AM05 run on Al2AsPO8 [I-4], neutral Al vacancy, 24-atom cell, from the pure elements (remark: doubtful: it includes the strain energy of another functional's geometry) finished: formation energy = 12.77 eV
DFT-LDA run on Fe₃Ni₂, (110) thin film, film thickness ~8 Å, {321}-oriented with respect to the parent cubic axes, Mn in place of the outermost Fe finished: calculated band gap = 0.00 eV
PET-OMat-S (machine-learned potential) run on PtNiGeSi [P4mm] finished: bulk modulus = 149 GPa
DFT (PBEsol) run on MnP-type nickel monosilicide finished: density of states within about 0.2 eV of the Fermi level = 0.263 states/eV per atom
DFT (PBE) run on indium (In) [P6₃/mmc], (0001)-oriented surface, d_slab = 13.8 Å finished: density of states within about 0.2 eV of the Fermi level = 0.585 states/eV per atom
MACE-MPA-0 (machine-learned potential) run on α-iron finished: volume = 11.9 Å³ per atom; vs expt.: volume 11.78 Å³/atom (298 K, diffraction)
PBE+D3(BJ) run on Pb2SnBr2I4 [P3m1], S substituting for Br (next to 3 Pb), 1 in 8 finished: lattice constant a = 4.448 Å, lattice constant c = 20.23 Å, mean distance from the doped site to its 3 nearest neighbours = 2.783 Å, change in volume per atom = -1.523 %
HSE06@PBE run on B₂NP(112̄0) slab [R3m], d_slab = 8.6 Å finished: ionization energy = 5.17 eV
SevenNet-0 (machine-learned potential) run on Ti₃CN₂ [P3̄m1] finished: elastic constant C44 = 186.9 GPa, Poisson's ratio (Hill average) = 0.276, longitudinal speed of sound in a polycrystal = 9.810 km/s, transverse speed of sound in a polycrystal = 5.456 km/s, elastic Debye temperature = 845.4 K
DFT (PBE) run on BiCuSeO(100) slab [P4/nmm], d_slab = 7.9 Å finished: surface energy = 0.35 J/m²
r2SCAN meta-GGA run on Mg₂ZnO₃(112̄0) slab [P3̄m1], d_slab = 7.5 Å finished: calculated smallest direct gap = 1.744 eV
DFT-LDA run on TiS2 [P-3m1], sheet, 3 layers (remark: doubtful) finished: density of states within about 0.2 eV of the Fermi level = 0.183 states/eV per atom
DFT (PBE) run on Si₂GeSn(112̄0) slab [R3m], 8.2 Å film with H-terminated surfaces finished: electron affinity = 3.31 eV
DFT (PBEsol) run on hcp cadmium finished: volume = 20.5 Å³ per atom; vs expt.: volume 21.59 Å³/atom (diffraction)
r2SCAN meta-GGA run on Ti2Ta2NbVC6 [Amm2], neutral C vacancy (site 5 of 6), 24-atom cell finished: density of states within about 0.4 eV of the Fermi level = 0.387 states/eV per atom
DFT (PBE) run on γ-brass Au₅Cd₈, neutral Cd vacancy (11-fold site), 26-atom host supercell (remark: doubtful) finished: density of states within about 0.4 eV of the Fermi level = 0.307 states/eV per atom
PBE+D3(BJ) run on Ga₂AlAs₃(010) slab [Imm2], d_slab = 18.1 Å (remark: doubtful: it includes the strain energy of another functional's geometry) finished: surface energy = 0.80 J/m²
PBE0+D4 run on CsCu₂I₃ [Cmcm], Te-for-I substitution (5-fold site), 1/12 substitution finished: calculated widest gap near the Fermi level = 2.262 eV, calculated gap between filled and empty levels = 1.702 eV, net spin moment of the cell = 1 μB, largest spin moment on one atom = 0.236 μB
DFT (PBEsol) run on TiSb2, (101) film, about 11 Å thick, with Sn for the outermost Sb finished: calculated band gap = 0.00 eV
DFT (PBE) run on LiTlGe(101̄0) slab [P6₃mc], d_slab = 3.9 Å finished: calculated band gap = 0.00 eV
PET-OMat-S (machine-learned potential) run on zinc blende gallium nitride(110) slab, d_slab = 9.7 Å finished: surface energy = 1.74 J/m²
GFN1-xTB (tight binding) run on Sn₃Ge [P4̄m2] finished: energy of mixing from Ge and Sn in the Fd-3m structure = -182.0 meV/atom
PBE+D4 run on SrCaSi(010) slab [Pnma], d_slab = 9.8 Å finished: ionization energy = 2.87 eV
PBEsol+D3 run on Ga₄AlSb₅ [Cm], neutral Sb on the Ga site (site 3 of 4), 30-atom cell, μi = μi(pure element) (remark: doubtful: it includes the strain energy of another functional's geometry) finished: formation energy = 1.48 eV
DFT-LDA run on Li₂RuSb₂ [Cmcm] finished: volume = 20.6 Å³ per atom
PET-OMAD-S (machine-learned potential) run on NbAl₁₂ [Im3̄] finished: bulk modulus = 92 GPa
HSE06@PBE run on aluminum nitride (AlN) [F4̄3m] finished: calculated smallest direct gap = 5.491 eV; vs expt.: AlN (F-43m): smallest direct gap 5.93 eV (film, spectroscopic ellipsometry)
rVV10 run on ScNbSi₂(100) slab [Pmn2₁], d_slab = 3.7 Å finished: ionization energy = 4.24 eV
SevenNet-l3i5 (machine-learned potential) run on manganese diboride (MnB₂) [P6/mmm], neutral native B interstitial, B-rich case, periodic cell with 24 atoms finished: formation energy = 1.14 eV
PET-OMat-S (machine-learned potential) run on Ga₂Al₂P₃As(010) slab [Cm], d_slab = 7.9 Å finished: surface energy = 0.76 J/m²
SevenNet-l3i5+D3(BJ) (machine-learned potential) run on fluorite-type SrCl2 [Fm-3m] finished: volume = 28.1 Å³ per atom; vs expt.: volume 28.30 Å³/atom (diffraction)
PBE0@PBE run on SnGeO₄(100) slab [P4̄2₁m], d_slab = 4.6 Å finished: calculated smallest direct gap = 5.080 eV